Computed values

Calculations on Mg2SnS3O [Cm, no. 8] with DD-r2SCANH yield a computed smallest valence-to-conduction band gap at the same k-point of 1.983 eV. With HSE06 hybrid DFT, we obtain for wurtzite InSb [P63mc] (+5.4% shear strain between [1-100] and [0001]) (remark: doubtful: the gap is so narrow that the bands may be crossed or inverted) a computed smallest valence-to-conduction band gap at the same k-point of 0.191 eV. In the lab, unstrained InSb (cubic, F-43m) shows a band gap of 0.18 eV (300 K). Calculations on InAl3P2As2 [Amm2] (+3.6% uniaxial strain along [100], other dimensions held) with HSE06 hybrid DFT yield a computed smallest valence-to-conduction band gap at the same k-point of 2.060 eV. Calculations on SnTeS4 [P2/m, no. 10] with DD-RSH-CAM yield a computed smallest valence-to-conduction band gap at the same k-point of 1.766 eV. With DSH, we obtain for Cs2LaAgI6 [P-3m1] a computed smallest valence-to-conduction band gap at the same k-point of 4.796 eV. With HSE06 hybrid DFT, we obtain for Ga4BAs5 [I-4m2] (-2% uniaxial strain along [100]) a computed smallest valence-to-conduction band gap at the same k-point of 1.073 eV, an E_strained − E_unstrained of 3.763 meV per atom and a uniaxial normal stress (compression negative) of -2.922 GPa. Calculations on BaCdW2O8 [I-4m2, no. 119] with HSE06 hybrid DFT yield a computed smallest valence-to-conduction band gap at the same k-point of 4.745 eV. With GW (G0W0@r2SCAN), we obtain for Rb3Al2GaBi3H3 [R3, no. 146] (+3% strain applied along the [1-100] axis) a computed smallest valence-to-conduction band gap at the same k-point of 0.808 eV. With HSE12s, we obtain for FrAgHgS2 [I-4m2, no. 119] a computed smallest valence-to-conduction band gap at the same k-point of 1.268 eV. With HSE12, we obtain for epsilon-FeSi [P213] (+3% biaxial strain in the (001) plane, other dimensions held) (remark: doubtful: the k-points may have missed a band edge, or a crossing of bands) a computed smallest valence-to-conduction band gap at the same k-point of 2.000 eV. As measured, unstrained FeSi (P213) has a smallest direct gap of 0.08 eV (single crystal, 4.2 K, infrared reflectivity and THz spectroscopy). With MGGAC, we obtain for Ag2ZrCl6 [R-3, no. 148] (+2% (0001) biaxial strain) a computed smallest valence-to-conduction band gap at the same k-point of 3.193 eV. With DFT-LDA, we obtain for LiNbO3-type MgSiO3 (under an applied pressure of 3 GPa) a computed smallest valence-to-conduction band gap at the same k-point of 5.847 eV. Measurements on MgSiO3 (enstatite, Pbca) at ambient pressure find a band gap of 8.8 eV (300 K, normal-incidence specular reflectance). With HSE12s, we obtain for MgNiTh2N4 [Pmm2, no. 25] (shear strain of +1.5% between the [001] and [100] directions) (remark: doubtful) a computed smallest valence-to-conduction band gap at the same k-point of 1.743 eV. With HLE17, we obtain for GeSi7 [I-42m, no. 121] (+1% (001) biaxial strain) a computed smallest valence-to-conduction band gap at the same k-point of 1.536 eV. Calculations on CdZn5Te6 [P-4m2, no. 115] with HSE06 hybrid DFT yield a computed smallest valence-to-conduction band gap at the same k-point of 2.071 eV. With HSE06 hybrid DFT, we obtain for GeO2 [Pna21] a computed smallest valence-to-conduction band gap at the same k-point of 5.736 eV. In experiments on GeO2 (rutile, P42/mnm), the band gap is 4.68 eV (10 K, optical absorption). Calculations on Ba6ZrO8 [Fm-3m, no. 225] with LAK yield a computed smallest valence-to-conduction band gap at the same k-point of 2.757 eV. With HSE06 hybrid DFT, we obtain for Cs4Cd2SnSi [Amm2, no. 38] a computed smallest valence-to-conduction band gap at the same k-point of 0.622 eV. With evGW@r2SCAN, we obtain for NaHgBiF6 [P3, no. 143] a computed smallest valence-to-conduction band gap at the same k-point of 7.120 eV. Calculations on K2NaTaO8 [I-42m, no. 121] with HSE06 hybrid DFT yield a computed smallest valence-to-conduction band gap at the same k-point of 5.412 eV. Calculations on K2PtAs2 [Cmcm, no. 63] with B1WC yield a computed smallest valence-to-conduction band gap at the same k-point of 1.376 eV. With HSE06 hybrid DFT, we obtain for LaYV2O8 [I-4, no. 82] (-3% (100) biaxial strain) a computed smallest valence-to-conduction band gap at the same k-point of 4.411 eV. Calculations on HgGa2S2Se2 [C2, no. 5] (under an applied pressure of 2 GPa) with HSE06 hybrid DFT yield a computed smallest valence-to-conduction band gap at the same k-point of 2.236 eV. With r2SCAN meta-GGA, we obtain for Li2Al2SeS3 [C2, no. 5] a computed smallest valence-to-conduction band gap at the same k-point of 3.842 eV. Calculations on Ti2CN4 [P-3m1, no. 164] with DFT (PBEsol) yield a computed smallest valence-to-conduction band gap at the same k-point of 1.388 eV. With rVV10, we obtain for GaAl5Sb5As [Cm, no. 8] a computed smallest valence-to-conduction band gap at the same k-point of 0.586 eV. With HSE06+D3(BJ), we obtain for Mg2AsPS6 [R3, no. 146] a computed smallest valence-to-conduction band gap at the same k-point of 3.477 eV, a hole effective mass (harmonic mean over directions) of 0.936 m_0, a VRH shear modulus G of 23.72 GPa, a VRH Young's modulus of 58.09 GPa, an elastic stiffness constant C11 of 117.5 GPa and an elastic stiffness constant C12 of 26.71 GPa. Calculations on KInS2 [I-4m2] with r2SCANh yield a computed smallest valence-to-conduction band gap at the same k-point of 2.846 eV. With HSE06 hybrid DFT, we obtain for Li2YAlSeS3 [Pm] a computed smallest valence-to-conduction band gap at the same k-point of 2.656 eV. With N12-SX, we obtain for hexagonal GaN (+2.4% strain applied along the [1-100] axis) a computed smallest valence-to-conduction band gap at the same k-point of 3.300 eV. As measured, unstrained GaN (wurtzite, P63mc) has a band gap of 3.42 eV. Calculations on NaGaAs [C2/m, no. 12] (under an applied pressure of 1.5 GPa) with r2SCAN meta-GGA yield a computed smallest valence-to-conduction band gap at the same k-point of 0.859 eV. Calculations on Rb3KI4 [Cmmm, no. 65] (-3% (001) biaxial strain) with r2SCANh yield a computed smallest valence-to-conduction band gap at the same k-point of 5.021 eV.